According to HSE06@PBE, Al4PAs3 in Pmm2 (+3% biaxial strain in the (001) plane) has a calculated bandgap of 1.79 eV. According to GFN1-xTB (tight binding), monoclinic ordered W0.5Mo0.5SSe in Cm (-1% (100) biaxial strain) has a strain energy per atom of 2.221 meV/atom and an average in-plane stress (tensile positive) of -1.993 GPa. According to rVV10, trigonal ScAlBN3 in P-3m1 has a density of states N(E) averaged over approximately EF ± 0.4 eV of 0.401 states/eV per atom. According to r2SCAN, monoclinic Mn2FeAsO7 in Cm has a magnetic moment per atom of 1.18 μB per atom. According to PET-OMat-S (machine-learned potential), monoclinic PtIr2NiSi4 in Pm (remark: without LO-TO splitting) has a top zone-centre optical mode of 434 1/cm. According to PBE, hexagonal ordered W0.5Mo0.5N in P-6m2 (-2% (0001) biaxial strain) has a volume per atom of 10.0 Å³ per atom. At the PBE level, BaAl2SnO6 in R32 (at 3 GPa) (remark: doubtful) shows an orientationally averaged effective hole mass (harmonic average) of 1.208 mₑ. According to PBE+U, LuCo7O12 in Immm has a largest local magnetic moment (spin contribution) of 1.980 Bohr magnetons. At the HSE06 level, a 2D sheet of VS2 (biaxially strained in plane by +1%) shows a magnetic moment per atom of 0.33 μB per atom. At the r2SCAN+D3(BJ) level, monoclinic Al6P2As3Sb in Cm (cell parameters taken from Ga6P2As3Sb) shows a me* of 0.33 mₑ. At the PBEsol level, monoclinic Ti5Mo2C3N4 in Cm shows a shortest Ti–X distance (X in the first shell) of 2.078 Å and a distance from Ti to its farthest first-shell neighbor of 2.146 Å. At the LDA level, fluorite CaF2 shows a volume per atom of 12.6 Å³ per atom. In the lab, it shows a volume of 13.50 Å³/atom (100 K, diffraction). At the HSE06 level, monoclinic MnZnTe2 in Cm shows a largest local magnetic moment (spin contribution) of 4.434 Bohr magnetons. At the PBE level, rhombohedral Na3H6PO7 in R3 shows a me* of 0.48 mₑ. According to HSE06@PBE, orthorhombic Pb2ZrSnO6 in Amm2 (-1% (001) biaxial strain) has a calculated bandgap of 3.42 eV. According to PBE, tetragonal MnFePtNi9 in P4mm (under +1.2% shear between [110] and [001]) has a density of states N(E) averaged over approximately EF ± 0.4 eV of 1.133 states/eV per atom, an electron spin polarization in an energy window around EF of -41.41 %, a largest local magnetic moment (spin contribution) of 3.371 Bohr magnetons, a strain energy per atom of 0.649 meV/atom and a shear stress τ of 1.497 GPa.